First-principles data

revPBE run on CsCl-type YMg finished: elastic constant C33 = 52.1 GPa, elastic constant C44 = 37.6 GPa, elastic constant C66 = 37.6 GPa [measured: C44 = 39 GPa]
BLYP run on thallous chloride in Pm-3m, cubic finished: elastic constant C33 = 35.6 GPa, elastic constant C44 = 1.6 GPa, elastic constant C66 = 1.6 GPa [measured: C44 = 7.6 GPa (single crystal)]
vdW-DF3-opt2 run on wurtzite AlN in P63mc finished: elastic constant C33 = 362 GPa, elastic constant C44 = 113 GPa, elastic constant C66 = 125 GPa [measured: C33 = 395 GPa (hexagonal, single crystal, 298 K), C44 = 125 GPa, C66 = 135 GPa (wurtzite, 300 K, obtained as (C11-C12)/2)]
revPBE+D3 run on grossular (Ca3Al2Si3O12) finished: elastic constant C33 = 304 GPa, elastic constant C44 = 97.3 GPa, elastic constant C66 = 97.3 GPa [measured: C44 = 104.6 GPa (grossular, garnet, single crystal, 298 K, 99 mol% grossular)]
vdW-DF3-opt2 run on Ni in Fm-3m finished: elastic constant C33 = 294 GPa, elastic constant C44 = 136 GPa, elastic constant C66 = 136 GPa [measured: C44 = 124.7 GPa (cubic, single crystal, 298 K)]
B3LYP run on alpha-caesium chloride in Pm-3m, cubic finished: elastic constant C33 = 31.6 GPa, elastic constant C44 = 3.9 GPa, elastic constant C66 = 3.9 GPa [measured: C44 = 8.063 GPa (300 K)]
LAK run on rutile titania finished: elastic constant C33 = 509 GPa, elastic constant C44 = 126 GPa, elastic constant C66 = 230 GPa [measured: C33 = 484 GPa (single crystal, 300 K), C44 = 124.43 GPa (rutile, single crystal, 298 K), C66 = 194 GPa (rutile, single crystal, 293 K)]
LAK run on La2Zr2O7 in Fd-3m finished: elastic constant C33 = 276 GPa, elastic constant C44 = 90.4 GPa, elastic constant C66 = 90.4 GPa
DFT-PBE run on half-Heusler HfCoSb in F-43m, cubic finished: elastic constant C33 = 272 GPa, elastic constant C44 = 73.1 GPa, elastic constant C66 = 73.1 GPa
RPBE run on manganese(II) tungstate in P2/c, monoclinic finished: elastic constant C33 = 230 GPa, elastic constant C44 = 42.0 GPa, elastic constant C66 = 8.9 GPa
optB86b-vdW run on wolframite-type magnesium tungsten oxide in P2/c, monoclinic finished: elastic constant C33 = 280 GPa, elastic constant C44 = 75.6 GPa, elastic constant C66 = 45.4 GPa
vdW-DF3-opt2 run on tistarite (titanium sesquioxide) finished: elastic constant C33 = 318 GPa, elastic constant C44 = 96.7 GPa, elastic constant C66 = 87.5 GPa